| Formula | Symmetry | System | expt. | Method | Result |
|---|---|---|---|---|---|
| Rh3Ag/Rh(111) at +1% strain, 150 °C | - | - | - | PBE | d-band centre (ε<sub>d</sub>) -1.78 eV; energy of the most favorable exchange with the second layer 0.78 eV; E<sub>ads</sub>(CO) -2.04 eV; C–O stretching mode of atop-bound CO 2015 cm^-1 |
| monoclinic AlNbO4 | C2/m | - | - | r²SCAN | net magnetic moment μ 0.00 μ_B/atom |
| Zn–GaP(110) junction with its 2-plane AlP interlayer terminated by P on the Zn side | - | - | - | r2SCAN | electron barrier height 1.19 eV |
| MgCd<sub>3</sub>Cl<sub>8</sub> | R-3m | gap: HSE06, wavelength: 589, thickness: 500 | - | r2SCAN+rVV10 with independent particles and HSE06's gap, at 589 nm | n at 589 nm (for ħω < direct E<sub>g</sub>) 1.84; optical birefringence at λ = 589 nm (provided ħω is below the direct bandgap) 0.043 |
| AlAsO<sub>4</sub> | Cmmm | - | - | r2SCAN+rVV10 | theoretical bandgap 2.35 eV |
| Sc2BBr2 | R-3m | - | - | rev-vdW-DF2 | ρ 4.14 g cm⁻³; signed distance to the hull of all other phases (positive above) 178 meV/atom; D(E<sub>F</sub>) 0.37 per eV per atom |
| ZrS<sub>2</sub>Br<sub>2</sub> | P-1 | (001) surface plane | - | HSE06, with the vacuum from r2SCAN+rVV10 | HSE06 ionisation potential (IP) for the lowest-energy facet 6.52 eV; E<sub>vac</sub> − E<sub>C</sub> (HSE06) 4.31 eV |
| La<sub>3</sub>Mg<sub>3</sub>Ni<sub>2</sub>Au | P-62m | - | - | r²SCAN | ρ 6.40 g cm⁻³; signed distance to the hull of all other phases (positive above) 12 meV/atom; atomization energy per atom 3.67 eV/atom; D(E<sub>F</sub>) 0.76 per eV per atom |
| ThUAl<sub>6</sub> | Fm-3m | - | - | GGA-PBE | largest atom-resolved magnetic moment 2.14 Bohr magnetons; volume magnetization μ<sub>0M</sub> 0.19 T; absolute value of the spin polarization at E<sub>F</sub> 42 %; E(lowest non-FM order) − E(FM) 14 meV per magnetic atom |
| YFeRhSi2 | I-4m2 | - | - | r2SCAN+rVV10 | ρ 6.54 g cm⁻³; signed distance to the hull of all other phases (positive above) 36 meV/atom; atomization energy per atom 5.80 eV/atom; D(E<sub>F</sub>) 0.39 per eV per atom |
| LiPt2 | Fd-3m | - | - | GGA-PBE | net magnetic moment μ 0.00 μ_B/atom |
| ThCr2Si2-type SrPd2Sb2 | I4/mmm | (116) surface | - | r2SCAN+rVV10 | E<sub>surf</sub> 0.81 J/m^2 |
| SnRu6Mo12Se24 | P-1 | - | - | r²SCAN | net magnetic moment μ 0.00 μ_B/atom |
| Nb<sub>2</sub>FeNiSi<sub>2</sub> | I-42d | - | - | r²SCAN | theoretical bandgap 0.74 eV |
| LaPdCu<sub>4</sub> | F-43m | - | - | r²SCAN | ΔE<sub>f</sub> -0.27 eV/atom |
| Pb<sub>2</sub>Cd(BO<sub>3</sub>)<sub>2</sub> | P-3 | - | - | HSE | theoretical bandgap 4.30 eV |
| NV⁻ center in diamond with 2.27% ¹³C | - | - | - | PBE (216 sites) and PyCCE | number of nuclear memories per center 0.797; inhomogeneous dephasing time T<sub>2</sub>* 0.626 µs |
| GdNiSb<sub>2</sub> | P4/nmm | (112) surface plane | - | RPBE | adsorption energy of atomic hydrogen at the GGA-RPBE level -0.38 eV; adsorption energy of atomic nitrogen at the GGA-RPBE level 0.26 eV; DFT-RPBE ΔΔE_ads(H − N) -0.64 eV |
| sulvanite-type Cu<sub>3</sub>TaS<sub>4</sub> | - | - | - | r²SCAN | clamped-ion permittivity ε<sub>∞</sub> computed with the r2SCAN functional 5.97 |
| demicheleite-(Cl) (BiSCl) | - | - | density = 6.04 g/cm³ (298 K, X-ray) | r2SCAN+rVV10 | ρ 5.95 g cm⁻³; signed distance to the hull of all other phases (positive above) -36 meV/atom; atomization energy per atom 3.14 eV/atom |
| Be<sub>3</sub>Ga<sub>7</sub>AlI<sub>16</sub> | P1 | - | - | r²SCAN | theoretical bandgap 2.80 eV |
| OV⁰ in 3C-SiC | - | - | - | r2SCAN with broken-symmetry determinants | energy of the S = 0 state relative to the S = 1 state 0.19 eV |
| Na2MgCl4 | Pbam | - | - | a hybrid's calculation of manganese's light (HSE06 ΔSCF on r2SCAN+U's structure, scaled to measurement) | emission energy E<sub>em</sub> of Mn²⁺ 1.99 eV |
| Ni<sub>21</sub>Sn<sub>2</sub>P<sub>6</sub> | Fm-3m | - | - | r²SCAN | average volume per atom 11.5 Å3/atom |